Computed values

Formula  Symmetry  System  Theory  Remark  Result  experiment
Al1 As2 In5 P4  #1  +0.5% equibiaxial strain in (010)  hybrid DFT (HSE06)  -  calculated minimum vertical band gap 1.451 eV; hole effective mass (harmonic mean over directions) 0.234 m0; E(ε) − E(0) 0.460 meV atom⁻¹; half-trace of the in-plane stress tensor (compression negative) 0.576 GPa  -
Cu2 S2 Se1 Sn1  #12  -  DFT-PBEsol  -  calculated electronic band gap 0.00 eV  -
ZrS  P4/nmm  -  LAK  -  average volume per atom 18.8 A^3/atom  volume 19.88 Å³/atom (diffraction)
SbAlI6  C2/m  -  HSE06+D3  doubtful  hole effective mass (harmonic mean over directions) 1.839 m0  -
Au1 Na1 Te2  #12  -  DFT (LDA)  -  density of electronic states g(E) within roughly 0.2 eV on either side of the Fermi level 0.186 states/eV per atom; mean carrier speed at the Fermi energy 8.105 10⁵ m/s  -
In1 K1 Rb1 Sb1  #187  -  SevenNet-l3i5 (machine-learned potential)  without LO-TO splitting  maximum zone-center phonon frequency (no LO-TO splitting) 106 cm⁻¹  -
B2 Ga1 N2 Sb1  #42  -  rev-vdW-DF2  doubtful: it relaxed to a cell whose proportions differ from the given one's by over 8%  formation energy from the elements -0.11 eV per atom  -
Br1 F3 Ta1  #12  -  SevenNet-0+D3(BJ) (machine-learned potential)  doubtful: it relaxed to a cell whose proportions differ from the given one's by over 8%  lowest zone-center optical phonon frequency (negative if imaginary) 54.70 cm⁻¹  -
F1 H5 K2 Sn1  #107  -  DFT-PBEsol  -  average volume per atom 15.1 A^3/atom  -
Hf1 Si3 Ti2  #2  -  PET-OMat-S (machine-learned potential)  -  Hill-averaged shear modulus GH 86.97 GPa; Hill-averaged Young's modulus 218.0 GPa; energy relative to the ordered C2 structure -1.946 meV atom⁻¹; νH 0.253; vL (polycrystal) 6.466 km/s; polycrystalline shear wave velocity 3.716 km/s  -
Ir3 La4 Zn1  #25  -  PET-OMat-S (machine-learned potential)  -  formation energy from the elements -0.64 eV per atom  -
Hf1 V4 Zr1  #8  -  r2SCAN+SOC  -  density of electronic states g(E) within roughly 0.4 eV on either side of the Fermi level 1.597 states/eV per atom  -